ferroelectric orthorhombic hafnia | r2SCAN | average volume per atom: 11.0 A^3/atom [experiment: HfO2 (P21/c): volume 11.53 Å³/atom (diffraction)]
PbRu (Pm-3m) | HSE06 | average volume per atom: 17.8 A^3/atom
MgCdZnS3 (Cm) | r²SCAN+D3(BJ)-ATM | average volume per atom: 22.2 A^3/atom
Nb8Ni3Ru (C2/m), -3% biaxial strain in the (001) plane | HSE06 | average volume per atom: 15.2 A^3/atom
Ru3Ta (P6_3/mmc) | HSE06 | average volume per atom: 14.3 A^3/atom
Sn2Ni5Ru (I4/mmm) | r2SCAN | average volume per atom: 13.2 A^3/atom
IrTiSi (P-62m) | SCAN+rVV10 | average volume per atom: 14.1 A^3/atom
AlWO4 (C2/m) | PBEsol | average volume per atom: 9.9 A^3/atom [experiment: volume 9.78 Å³/atom (diffraction)]
Al2B (P-3m1) | LDA | average volume per atom: 13.6 A^3/atom
ZnMgS2 (R3m) | PET-OMAD-S (machine-learned potential) | average volume per atom: 20.8 A^3/atom
Ir3Re (P6_3/mmc) | r2SCAN | average volume per atom: 14.2 A^3/atom
Rb2NaInI4 (P2/m), +0.75% biaxial strain in the (100) plane | PBEsol | average volume per atom: 42.6 A^3/atom
Cu4TaTi (Immm) | HSE06 | average volume per atom: 13.4 A^3/atom
GaAlIn2Te4 (Cm) | PBEsol | average volume per atom: 29.3 A^3/atom
GaIn2Y3La3Ge3 (C2) | r²SCAN+SOC | average volume per atom: 27.0 A^3/atom
BeCu2SnTe4 (I-42m) | r2SCAN | average volume per atom: 27.0 A^3/atom
hexagonal yttria (P-3m1), +0.8% (0001) biaxial strain | r2SCAN | average volume per atom: 13.6 A^3/atom [experiment: unstrained Y2O3 (Ia-3): volume 14.90 Å³/atom (295 K, diffraction)]
BiIrTi6 (Pm-3), +0.5% (001) biaxial strain | HSE06 | average volume per atom: 16.9 A^3/atom
manganese aluminum germanide (Pnma) | HSEsol | average volume per atom: 12.4 A^3/atom [experiment: MnAlGe (P4/nmm): volume 15.15 Å³/atom (diffraction)]
CaIrO3-type magnesium metagermanate | TPSS | average volume per atom: 9.4 A^3/atom [experiment: MgGeO3 (C2/c): volume 10.88 Å³/atom (293 K, diffraction)]
ZnPSe2S (P-1) | rVV10 | average volume per atom: 22.6 A^3/atom
HfSi2GeO8 (Cmm2) | PET-OMat-S (machine-learned potential) | average volume per atom: 9.6 A^3/atom
GaIn5As3PSb2 (P1), +1.2% (010) biaxial strain | PBEsol | average volume per atom: 29.0 A^3/atom
Ru5Ti (P-62m) | r2SCAN | average volume per atom: 13.8 A^3/atom
CuAl (P6/mmm), [1-100] axis strained uniaxially by +2.4% | HSEsol | average volume per atom: 14.9 A^3/atom [experiment: unstrained CuAl (C2/m): volume 14.03 Å³/atom (diffraction)]
MoTa2Ti (F-43m) | r2SCAN | average volume per atom: 17.0 A^3/atom
SnPbSSe (Pmm2) | PET-OMAD-S (machine-learned potential) | average volume per atom: 26.5 A^3/atom
SnZnAu2S3Te (Cm) | WC | average volume per atom: 24.2 A^3/atom
Pd5Zr (Cmmm) | EAM (force field) | average volume per atom: 16.3 A^3/atom
Ca2NaKCl2Br4 (Amm2) | r2SCAN | average volume per atom: 29.3 A^3/atom
Zr4SiC2P (P-6m2) | HSE06 | average volume per atom: 15.8 A^3/atom
TlAlF4 (P4/mmm) | PET-MAD-S 1.6 (machine-learned potential) | average volume per atom: 13.9 A^3/atom [experiment: volume 14.36 Å³/atom (diffraction)]